Benchmark for C6H2NF5 (Cc)

Volume
- calculated, r²SCAN+rVV10: 10.2 Å³/atom
- experiment: 10.79 Å³/atom (100 K, diffraction)